- ZrAgSn (I4/mmm): PBEsol formation energy -0.4 eV/atom
- C20H20S2 (P-1), pressurized to 2 GPa: r²SCAN+D3(BJ) volume 8 Å³/atom [observed: C20H20S2 (P-1) at ambient pressure: volume 10.03 Å³/atom (300 K, diffraction)]
- BaNbAs2 (P63/mmc): r2SCAN volume 24 Å³/atom
- NbC (P-6m2), [0001] axis strained by +1.6%, remaining dimensions unchanged: HSE12 calculated band gap 0.0 eV [observed: unstrained NbC (Fm-3m): band gap 0 eV (a metal, no gap)]
- InGa3Al3As7 (R3m), -2.25% equibiaxial strain in (0001), other strain components zero: HSE06 calculated band gap 1.4 eV
- C6H18SSi2 (C2/c), pressurized to 6 GPa: EV93 (remark: doubtful) hole mass (harmonic mean over directions) 3.381 m_e
- K4NiPdTe4 (C2/m): r2SCAN volume 32 Å³/atom
- HgBe3S3Te (R3m): PET-OMat-S (machine-learned potential) elastic constant C44 7.53 GPa, Poisson's ratio (Hill average) 0.327, longitudinal speed of sound in a polycrystal 3.817 km/s, transverse speed of sound in a polycrystal 1.937 km/s, elastic Debye temperature 241.6 K
- SrCaAu2In8 (Pmm2): PET-OMat-S (machine-learned potential) formation energy -0.3 eV/atom
- MgZr2Mo (P4/mmm): MN12-SX calculated band gap 0.0 eV
- VRhAu (I4mm): r2SCAN density of states within about 0.2 eV of the Fermi level 0.837 states/eV per atom, mean Fermi velocity 2.545 10⁵ m/s
- LiLuNiPb (F-43m), biaxial ε_∥ = +0.5%, (001) plane: MS-B86bl volume 17 Å³/atom
- MgRh5P (P4/mmm): LAK density of states within about 0.2 eV of the Fermi level 0.664 states/eV per atom
- Mn3Sn (Pm-3n), constrained to the V3Sn lattice: PET-OMat-S (machine-learned potential) longitudinal speed of sound in a polycrystal 3.360 km/s, transverse speed of sound in a polycrystal 1.639 km/s, elastic Debye temperature 220.9 K
- LaMnAl6 (P4/mmm), constrained to the SrMnAl6 lattice: HSE06 magnetic moment 0.4 μB/atom
- NiCo6In (P4/mmm): LDA density of states within about 0.2 eV of the Fermi level 1.438 states/eV per atom, spin polarisation near the Fermi level -69.94 %, largest spin moment on one atom 1.602 μB, magnetocrystalline anisotropy (positive for an easy axis) 0.031 meV/atom, magnetocrystalline anisotropy per volume (positive for an easy axis) 0.454 MJ/m³, orbital moment of the most magnetic element 0.078 μB